Q: What does r2SCAN+rVV10 give for TlRe3S4Cl2 (P-1)?
A: The volume is 22.4 Å³ per atom.

Q: What does r²SCAN give for Sc3Co2Ru (P4/mmm)?
A: The volume is 15.8 Å³ per atom.

Q: What does r2SCAN+U+rVV10 give for KAgCrBr6 (P312)?
A: The volume is 30.9 Å³ per atom.

Q: What does r²SCAN give for MnCuAuZn (F-43m)?
A: The volume is 14.5 Å³ per atom.

Q: What does r²SCAN give for Rb3Tl2O4 (C2/c)?
A: The volume is 23.0 Å³ per atom.

Q: What does r²SCAN give for Nb2Cu3Al (P6_3/mmc)?
A: The volume is 14.1 Å³ per atom.

Task: estimate the r2SCAN+rVV10 result for SrSn4Se5 (Immm).
Answer: volume 27.7 Å³ per atom

Q: What does r²SCAN give for Ba2Pd4InSn (P-3m1)?
A: The volume is 26.0 Å³ per atom.

Task: estimate the r²SCAN result for Mg3Pt (P6_3cm).
Answer: volume 18.8 Å³ per atom
Experimentally, Mg3Pt (P63/mmc) has a volume of 18.87 Å³/atom (diffraction).

Task: estimate the r2SCAN+rVV10 result for LiTl3U2S6 (C2/m).
Answer: volume 25.5 Å³ per atom

Task: estimate the r2SCAN+rVV10 result for Cs2AgVSe4 (Fddd).
Answer: volume 33.1 Å³ per atom

Task: estimate the r²SCAN result for LaNi2Ga4 (Pnma).
Answer: volume 16.9 Å³ per atom

Task: estimate the r²SCAN result for Zr6ZnBi (Pm-3).
Answer: volume 22.0 Å³ per atom

Q: What does r²SCAN give for Hf3Ni4P4 (Immm)?
A: The volume is 13.5 Å³ per atom.

Q: What does r²SCAN give for YCoIr2Ga4 (R-3m)?
A: The volume is 16.0 Å³ per atom.

Q: What does r2SCAN+U+rVV10 give for CoOF3 (C2/m)?
A: The volume is 11.7 Å³ per atom.